HSE predicts that B1 Cr2 In1 (P6_3/mmc, no. 194) (remark: doubtful; without LO-TO splitting) has a top zone-centre optical mode of 541 1/cm.
PET-OMat-S (machine-learned potential) predicts that Ca1 In5 Pt1 (P4/mmm, no. 123) (remark: without LO-TO splitting) has a top zone-centre optical mode of 182 1/cm.
r²SCAN gives NbRh3 (Pm-3m) (remark: without LO-TO splitting) a top zone-centre optical mode of 218 1/cm.
r²SCAN gives Pb4 Pd1 Pt1 (P4/mmm, no. 123) (remark: without LO-TO splitting) a top zone-centre optical mode of 117 1/cm.
GGA-PBEsol predicts that Cd2Zr3O8 (C2/m) (-0.8% uniaxial strain along [001]) (remark: without LO-TO splitting) has a top zone-centre optical mode of 650 1/cm.
PET-OMat-S (machine-learned potential) gives Mo2Cu3Ni (P-6m2) (on the lattice of Mo2Ru3Ni) (remark: without LO-TO splitting) a top zone-centre optical mode of 248 1/cm.
LDA predicts that Ca2BiBr (R-3m) (+2% uniaxial strain along [0001], other dimensions held) (remark: without LO-TO splitting) has a top zone-centre optical mode of 210 1/cm.
As measured, unstrained HfSiO4 (I41/amd) has a highest zone-centre phonon of 1018 cm⁻¹ (Raman spectroscopy). GGA-PBEsol predicts that HfSiO4 (I41/amd) (+1.5% uniaxial strain along [001], other dimensions held) (remark: without LO-TO splitting) has a top zone-centre optical mode of 991 1/cm.
GGA-PBEsol gives Ag2 Mg1 Sc3 (P4/mmm, no. 123) (remark: without LO-TO splitting) a top zone-centre optical mode of 261 1/cm.
GGA-PBEsol gives Ag1 O4 Se1 (P-1, no. 2) (remark: without LO-TO splitting) a top zone-centre optical mode of 812 1/cm.
GGA-PBEsol gives Au2 Pd2 Zn1 (I4/mmm, no. 139) (remark: without LO-TO splitting) a top zone-centre optical mode of 223 1/cm.
r²SCAN gives ordered Sn0.2Si0.8 (C2/m, no. 12) (remark: without LO-TO splitting) a top zone-centre optical mode of 494 1/cm.
r²SCAN gives Cr2 Mo1 Nb2 Ta1 (Cmmm, no. 65) (+2.4% biaxial strain in the (010) plane) (remark: without LO-TO splitting) a top zone-centre optical mode of 246 1/cm.
r²SCAN predicts that Bi3 Pd1 Zr2 (P-4m2, no. 115) (remark: without LO-TO splitting) has a top zone-centre optical mode of 164 1/cm.
SevenNet-0 (machine-learned potential) gives NbRu2Al (Fm-3m) (-1.6% uniaxial strain along [001]) (remark: without LO-TO splitting) a top zone-centre optical mode of 267 1/cm.
MACE-MPA-0 (machine-learned potential) predicts that ZrSi3C4 (R3m) (remark: without LO-TO splitting) has a top zone-centre optical mode of 788 1/cm.